First-principles data

rhombohedral Li2TlInF6 [R-3, rhombohedral]
functional: HSE06
calculated E_g (direct): 6.11 eV
calculated SOC-corrected band gap: 5.62 eV
calculated lowest direct energy gap with spin–orbit effects: 5.97 eV

monoclinic Dy2HoIn3Te6 [C2/m, monoclinic]
functional: HSE06
remark: 4f levels left out
calculated E_g (direct): 0.89 eV

NaLi2Fe(CO3)(PO4) [P21]
functional: HSE06
calculated E_g (direct): 4.22 eV

orthorhombic Sr3MoN4 [Pbca, orthorhombic]
functional: HSE06
calculated E_g (direct): 3.26 eV
calculated SOC-corrected band gap: 3.26 eV

rhombohedral In(OH)3 [R-3, rhombohedral]
functional: HSE06
calculated E_g (direct): 4.76 eV
calculated SOC-corrected band gap: 4.63 eV
measured: In(OH)3 (Im-3): band gap = 5.17 eV; In(OH)3 (cubic, Im-3): band gap = 4.99 eV (powder, UV-vis diffuse reflectance)

KMn(CO3)(PO4) [P21]
functional: HSE06
calculated E_g (direct): 3.49 eV

tetragonal LaCu2PuO2Te2 [P4mm, tetragonal]
functional: HSE06
calculated E_g (direct): 1.89 eV

monoclinic P4O6 [P21/m, monoclinic]
functional: HSE06
calculated E_g (direct): 4.88 eV
calculated SOC-corrected band gap: 4.82 eV

orthorhombic PbAl2O5 [Cmcm, orthorhombic]
functional: HSE06
calculated E_g (direct): 3.28 eV
calculated SOC-corrected band gap: 2.95 eV
calculated lowest direct energy gap with spin–orbit effects: 3.30 eV

rhombohedral Sr3LuIrO6 [R-3c, rhombohedral]
functional: HSE06
calculated E_g (direct): 3.76 eV
calculated SOC-corrected band gap: 3.65 eV
calculated lowest direct energy gap with spin–orbit effects: 3.66 eV

orthorhombic CaAg2HfF8 [Pmmm, orthorhombic]
functional: HSE06
calculated E_g (direct): 4.59 eV
calculated SOC-corrected band gap: 4.44 eV
calculated lowest direct energy gap with spin–orbit effects: 4.50 eV

monoclinic TlPb2NpBr8 [P2/m, monoclinic]
functional: HSE06
calculated E_g (direct): 3.16 eV

monoclinic CsZnF4 [C2/c, monoclinic]
functional: HSE06
calculated E_g (direct): 1.85 eV

C7H7BrN2O [P-1]
functional: HSE06
calculated E_g (direct): 3.47 eV
calculated SOC-corrected band gap: 3.39 eV

orthorhombic BaPb4S5 [Immm, orthorhombic]
functional: HSE06
calculated E_g (direct): 1.60 eV
calculated SOC-corrected band gap: 0.97 eV
calculated lowest direct energy gap with spin–orbit effects: 0.97 eV

rhombohedral C27H34N6RuSi3 [R3, rhombohedral]
functional: HSE06
calculated E_g (direct): 3.76 eV
calculated SOC-corrected band gap: 3.70 eV

La2AmO5 [C2/c]
functional: HSE06
calculated E_g (direct): 2.66 eV

monoclinic UVCl6 [C2/m, monoclinic]
functional: HSE06
calculated E_g (direct): 2.33 eV

wadeite-type Rb2ZrSi3O9
functional: HSE06
calculated E_g (direct): 6.90 eV
calculated SOC-corrected band gap: 6.66 eV

monoclinic NaSr2PuTe4 [P2/m, monoclinic]
functional: r2SCAN+rVV10
calculated E_g (direct): 0.74 eV
calculated SOC-corrected band gap: 0.71 eV

monoclinic Li3Ce2YSe6 [C2/m, monoclinic]
functional: HSE06
calculated E_g (direct): 2.92 eV

Nb2MoSe4S2 [R3m]
functional: HSE06
calculated E_g (direct): 0.34 eV

rhombohedral SrCeN2 [R-3m, rhombohedral]
functional: HSE06
calculated E_g (direct): 2.12 eV
calculated SOC-corrected band gap: 2.04 eV
calculated lowest direct energy gap with spin–orbit effects: 2.04 eV

ReOBr4 [I4/m]
functional: HSE06
calculated E_g (direct): 0.71 eV

CuGa2O4 [I41/amd]
functional: r2SCAN
calculated E_g (direct): 0.54 eV

Ca2NBr [R-3m]
functional: HSE06
calculated E_g (direct): 3.55 eV
calculated SOC-corrected band gap: 3.55 eV

monoclinic C8H6FKO3 [P21/c, monoclinic]
functional: r2SCAN+rVV10
calculated E_g (direct): 3.75 eV

hexagonal Eu3V2O3S4 [P63, hexagonal]
functional: HSE06
calculated E_g (direct): 0.67 eV

CsMg2P3O10 [Pbcn]
functional: HSE06
calculated E_g (direct): 6.85 eV
calculated SOC-corrected band gap: 6.85 eV

orthorhombic OsCl2F2 [Cmmm, orthorhombic]
functional: r2SCAN+rVV10
calculated E_g (direct): 1.51 eV
calculated SOC-corrected band gap: 1.36 eV

trigonal Cs2GdErTe4 [P-3m1, trigonal]
functional: HSE06
remark: 4f levels left out
calculated E_g (direct): 1.95 eV

monoclinic Li2CaZrSe4 [P2/m, monoclinic]
functional: HSE06
calculated E_g (direct): 1.33 eV
calculated SOC-corrected band gap: 1.20 eV
calculated lowest direct energy gap with spin–orbit effects: 1.20 eV